## ordered In₀.₂₅Al₀.₇₅Sb [I4̄2m], -2% biaxial strain in the (100) plane
GLLB-SC results
computed E_gap: 1.6 eV

## hexagonal B₂Ta, +2.4% biaxial strain in the (10-10) plane, other dimensions held
HSE06 hybrid DFT results
computed E_gap: 0.0 eV
experiment: unstrained B2Ta (P6/mmm): band gap = 0 eV (metallic, no gap)

## RbLi2BiBr3Cl3 [P1], +1% biaxial strain in the (100) plane, other dimensions held
HSE06 hybrid DFT results
computed E_gap: 4.5 eV

## AuTiZr₂ [P4/mmm], +0.8% biaxial strain in the (100) plane
HSE06 hybrid DFT results
computed E_gap: 0.0 eV

## AgMgRuSi [F4̄3m]
HSE06 hybrid DFT results
computed E_gap: 0.0 eV

## CdI2-type HfSe₂, -1.6% uniaxial strain along [11-20]
HSE06+D3(BJ) results
computed E_gap: 0.7 eV
experiment: unstrained HfSe2 (P-3m1): band gap = 1.1 eV

## Hf₂Pb [Cmcm]
HSE06 hybrid DFT results
computed E_gap: 0.0 eV

## ZrRuAuZn [I-4m2]
HSE06 hybrid DFT results
computed E_gap: 0.0 eV

## Pd₃Rh [I4/mmm], on the lattice of RhCu3
HSE06 hybrid DFT results
computed E_gap: 0.0 eV

## CNbTi₃ [Pm3̄m]
r2SCAN+SOC results
computed E_gap: 0.0 eV

## Ba₂H₆Zn [P3̄m1], +2.4% biaxial strain in the (0001) plane
DFT-LDA results
computed E_gap: 1.0 eV

## AlNi₅ [Cmmm], -4.5% uniaxial strain along [001]
PBEsol+SOC results
computed E_gap: 0.0 eV